BaCuSeF (P4/nmm, no. 129) by PBE0 -> computed Eg^dir 3.30 eV [experimental value: band gap = 3.0 eV (298 K, bulk sample, undoped)]
TlAgSe₂ (P3̄1m, no. 162) by SCAN -> computed bandgap energy 0.00 eV [experimental value: TlAgSe2 (phase not stated): band gap = 0.72 eV]
Ba2BiInSe5 (Cmc21) by revTPSS -> unit cell dimension a 4.342 angstrom, b 19.203 angstrom, lattice constant c 13.180 angstrom [experimental value: a = 4.328, b = 19.117, c = 13.181 Å (293 K, diffraction, on the paper's own axes)]
Ti₂AlN (P6₃/mmc, no. 194) by MS2 -> rigidity modulus μ of the isotropic aggregate 130 GPa, aggregate Young's modulus 310 GPa, isotropic transverse contraction ratio 0.191, single-crystal elastic constant C11 338 GPa, single-crystal elastic constant C12 71.3 GPa, single-crystal elastic constant C13 95.1 GPa [experimental value: shear modulus = 112 GPa (ultrasonic pulse echo), Young's modulus = 277 GPa (211 MAX phase), Poisson's ratio = 0.18 (MAX phase, hexagonal)]
indium phosphide by DFT (PBE) -> unit cell dimension a 5.959 angstrom [experimental value: a = 5.86 Å (single crystal, 300 K)]
AlB2-type hafnium diboride (P6/mmm, no. 191) by PET-OMat, Reuss's bound at 300 K, on a structure that the potential relaxed and DFT didn't -> bulk modulus K 228 GPa [experimental value: bulk modulus = 222 GPa]
Ce3Ga3Ge2O10S3 (P-62c) by vdW-DF3-opt2 -> magnetic moment per atom 0.14 μB/atom
CsCdInTe3 (C2/c) by vdW-DF2 -> formation energy per atom -0.69 eV/atom